Calculated properties

- Sn3PtS7Te (R3m, no. 160): rev-vdW-DF2 lowest q = 0 optical phonon frequency ν_opt (minus sign if imaginary) 57.71 cm⁻¹
- Ti4Si2CN (P-3m1, no. 164): HISS lowest q = 0 optical phonon frequency ν_opt (minus sign if imaginary) 129.6 cm⁻¹
- WC-type ZrSe: DFT-HSE06 lowest q = 0 optical phonon frequency ν_opt (minus sign if imaginary) 238.4 cm⁻¹
- Mg3Cd3Se5Te (P3m1, no. 156), -0.8% strain applied along the [0001] axis: DFT-HSE06 lowest q = 0 optical phonon frequency ν_opt (minus sign if imaginary) 23.50 cm⁻¹
- NbPtIn (F-43m, no. 216): PET-OMat-S (machine-learned potential) lowest q = 0 optical phonon frequency ν_opt (minus sign if imaginary) 172.4 cm⁻¹
- Sc2PbTiO6 (R3, no. 146), (0001) in-plane biaxial strain of +3.6%: DFT-r2SCAN lowest q = 0 optical phonon frequency ν_opt (minus sign if imaginary) 69.11 cm⁻¹, orientationally averaged electronic relative permittivity εr,∞ 5.623, isotropically averaged refractive index n(λ → ∞) 2.371, birefringence n∥ − n⊥ relative to the optic axis -0.128
- Rh2IrSb (I4/mmm, no. 139), keeping the Rh2CoSb lattice: DFT-r2SCAN lowest q = 0 optical phonon frequency ν_opt (minus sign if imaginary) 131.3 cm⁻¹
- CaTl2GeSe4 (I-42m): PBE0-1/3 lowest q = 0 optical phonon frequency ν_opt (minus sign if imaginary) 25.59 cm⁻¹
- CsScSTe (R3m, no. 160): PET-OMat-S (machine-learned potential) lowest q = 0 optical phonon frequency ν_opt (minus sign if imaginary) 54.14 cm⁻¹
- HgZn5S3Te3 (P3m1, no. 156): DFT-r2SCAN lowest q = 0 optical phonon frequency ν_opt (minus sign if imaginary) 15.63 cm⁻¹
- NiAs-type titanium monosulphide, (10-10) in-plane biaxial strain of -0.8%: DFT-HSE06 lowest q = 0 optical phonon frequency ν_opt (minus sign if imaginary) 261.0 cm⁻¹
- Ca3Cu2Zn2P4 (P-3m1), -4.5% uniaxial strain along [0001]: DFT-PBEsol lowest q = 0 optical phonon frequency ν_opt (minus sign if imaginary) 60.79 cm⁻¹
- ZnGa2S4 (P-42m): DFT-HSE06 lowest q = 0 optical phonon frequency ν_opt (minus sign if imaginary) 99.10 cm⁻¹
- Cs2NaAuO (P4/mmm, no. 123): SevenNet-l3i5+D3(BJ) (machine-learned potential) lowest q = 0 optical phonon frequency ν_opt (minus sign if imaginary) 25.16 cm⁻¹
- GaAl6As5Bi2 (R3m): PET-MAD-S 1.6 (machine-learned potential) lowest q = 0 optical phonon frequency ν_opt (minus sign if imaginary) 28.49 cm⁻¹, average κL at 300 K 16.32 W/m·K, κL (⊥ c, 300 K) 21.17 W/m·K, lattice thermal conductivity κL along c at 300 K 6.637 W/m·K, directionally averaged lattice thermal conductivity at 300 K without isotope scattering 16.37 W/m·K
- Mg4InSn (P4/mmm, no. 123): PET-MAD-S 1.6 (machine-learned potential) lowest q = 0 optical phonon frequency ν_opt (minus sign if imaginary) 83.77 cm⁻¹
- ZrAuIn (P63mc, no. 186): PET-OMat-S (machine-learned potential) lowest q = 0 optical phonon frequency ν_opt (minus sign if imaginary) 61.67 cm⁻¹
- LiHTe (Ama2, no. 40): DFT-HSE06 lowest q = 0 optical phonon frequency ν_opt (minus sign if imaginary) 57.08 cm⁻¹
- SrNa2SiS3Se (Cm, no. 8): DFT-r2SCAN lowest q = 0 optical phonon frequency ν_opt (minus sign if imaginary) 69.85 cm⁻¹, orientationally averaged electronic relative permittivity εr,∞ 4.284, isotropically averaged refractive index n(λ → ∞) 2.070
- WMo2STe3Se2 (Cm), -3% biaxial strain in the (001) plane: rVV10 lowest q = 0 optical phonon frequency ν_opt (minus sign if imaginary) 81.89 cm⁻¹
- YCuTe2O8 (P-1), on the lattice of YCuW2O8: DFT-PBEsol lowest q = 0 optical phonon frequency ν_opt (minus sign if imaginary) -88.17 cm⁻¹
- Ni2CuAl5 (Pm, no. 6): MACE-MPA-0 (machine-learned potential) lowest q = 0 optical phonon frequency ν_opt (minus sign if imaginary) 76.15 cm⁻¹
- V2B3 (Cmcm, no. 63), (001) in-plane biaxial strain of -2%: MACE-MPA-0 (machine-learned potential) lowest q = 0 optical phonon frequency ν_opt (minus sign if imaginary) 184.4 cm⁻¹
- MoIr3 (P63/mmc, no. 194), (0001) in-plane biaxial strain of +1.5%: DFT-HSE06 lowest q = 0 optical phonon frequency ν_opt (minus sign if imaginary) 97.43 cm⁻¹
- Sb3AlNAs3 (Cm), +1.5% biaxial strain in the (001) plane: DFT-r2SCAN (remark: doubtful: it relaxed to a cell whose proportions differ from the given one's by over 8%) lowest q = 0 optical phonon frequency ν_opt (minus sign if imaginary) 29.56 cm⁻¹
- CdZnIn4O8 (R3m): DFT-r2SCAN lowest q = 0 optical phonon frequency ν_opt (minus sign if imaginary) 80.83 cm⁻¹
- PdAl2 (Fm-3m, no. 225), (001) in-plane biaxial strain of +3.6%: optB88-vdW lowest q = 0 optical phonon frequency ν_opt (minus sign if imaginary) 195.3 cm⁻¹
- ZnSnO3 (R32): DFT-PBEsol lowest q = 0 optical phonon frequency ν_opt (minus sign if imaginary) 95.10 cm⁻¹
- ZrPt2 (Immm, no. 71), keeping the NbPt2 lattice: HSEsol lowest q = 0 optical phonon frequency ν_opt (minus sign if imaginary) 106.8 cm⁻¹
- CdSe (cadmium(II) selenide) (Fm-3m, no. 225), under biaxial strain of +2% in the (001) plane, other dimensions fixed: DFT-r2SCAN lowest q = 0 optical phonon frequency ν_opt (minus sign if imaginary) 56.79 cm⁻¹
- rhombohedral LaAlO3 (R-3c), -4.5% biaxial strain in the (0001) plane: SG4 lowest q = 0 optical phonon frequency ν_opt (minus sign if imaginary) 146.2 cm⁻¹, orientationally averaged electronic relative permittivity εr,∞ 4.869, isotropically averaged refractive index n(λ → ∞) 2.207, birefringence n∥ − n⊥ relative to the optic axis 0.001; vs expt.: unstrained LaAlO3 (R-3c): refractive index = 2 (at 1240 nm, spectroscopic ellipsometry); unstrained LaAlO3 (perovskite, R-3c): electronic permittivity = 4.51 (single crystal, FTIR reflectivity with factorized TO-LO fit)
- Pd2Cu2InSn (I4mm, no. 107), under biaxial strain of +1.6% in the (110) plane, other dimensions fixed: DFT-PBEsol lowest q = 0 optical phonon frequency ν_opt (minus sign if imaginary) 71.60 cm⁻¹